First-principles data

Within r²SCAN+rVV10, monoclinic MoNb3S4Se4 (space group #6) (remark: doubtful: it includes the strain energy of another functional's geometry) is found to have a heat of formation of -1.03 eV atom⁻¹. trigonal ordered Cd0.5Zn0.5Se0.5Te0.5 (space group #156) (-1.5% axial strain in the [1-100] direction) was studied in Stillinger-Weber (force field) (remark: without LO-TO splitting), where its maximum zone-center phonon frequency (no LO-TO splitting) equals 299 1/cm. Within Stillinger-Weber (force field), tetragonal ordered Hg0.8Cd0.2Se0.2Te0.8 (space group #82) (remark: without LO-TO splitting) is found to have a maximum zone-center phonon frequency (no LO-TO splitting) of 200 1/cm. orthorhombic Al4NiCoRu2 (space group #65) was studied in r2SCAN, where its density of states N(E) averaged over approximately EF ± 0.2 eV equals 0.422 states/eV per atom. Within PBE, trigonal FeCo3 (space group #164) is found to have a mass per unit volume of 8.721 g/cm3, an average nearest-neighbor distance of 2.486 Å, an a of 2.500 Å, a lattice parameter c of 8.181 Å and a mean Fe-site bond distance (CN = 12) of 2.513 Å. orthorhombic MnSiN2 (manganese silicon nitride) (space group #33) (-0.5% equibiaxial strain in (010)) was studied in r2SCAN, where its average electron effective mass equals 2.81 m₀. Within PBEsol, Ge3Si3N8 (space group Pm) (+1% biaxial strain in the (010) plane) is found to have an average electron effective mass of 0.37 m₀. Within PBE+D3(BJ), hexagonal Na6CSe (space group #187) (remark: doubtful: it includes the strain energy of another functional's geometry) is found to have a heat of formation of 0.13 eV atom⁻¹. Within r2SCAN, monoclinic Zr2N2O (space group #11) (relaxed from P21/m) is found to have an average volume per atom of 12.8 Å3/atom. TiFeO3 (space group R3c) was studied in MACE-MPA-0 (machine-learned potential) (remark: not the ground state), where its average volume per atom equals 11.0 Å3/atom. As measured, TiFeO3 (R-3) has a volume of 10.53 Å³/atom (diffraction). Within LDA, trigonal ordered MgSe0.25Te0.75 (space group #156) (-1.5% equibiaxial strain in (0001)) is found to have an average volume per atom of 30.1 Å3/atom. Within r2SCAN, Ta2Nb3N5 (space group P-6m2) is found to have a lowest optical phonon frequency at Γ (imaginary shown as negative) of 91.61 1/cm. Within PET-OMAD-S (machine-learned potential), monoclinic ordered Ta0.5Nb0.5P (space group #7) (38% unlike-species pairs, Pc ordering) is found to have a Voigt–Reuss–Hill shear modulus of 100.2 GPa, an isotropic Young's modulus in the Voigt–Reuss–Hill (VRH) scheme of 255.5 GPa, a frequency of the highest optical mode at Γ in the computed cell of 398.2 1/cm, an energy per atom referenced to the C2 atomic arrangement of 0.247 meV per atom, a ν (Hill average) of 0.275 and a polycrystalline longitudinal sound velocity of 5.990 km/s. SrAl2HfO6 (space group P4/mmm) was studied in PBEsol, where its average volume per atom equals 10.0 Å3/atom. Within LDA, orthorhombic Ti2PbCaO6 (space group #25) (uniaxially strained by -2.25% along [010], zero transverse strain) is found to have a calculated smallest direct gap of 2.713 eV. cubic SnAg2Cu (space group #225) was studied in PBE, where its lowest optical phonon frequency at Γ (imaginary shown as negative) equals 80.08 1/cm.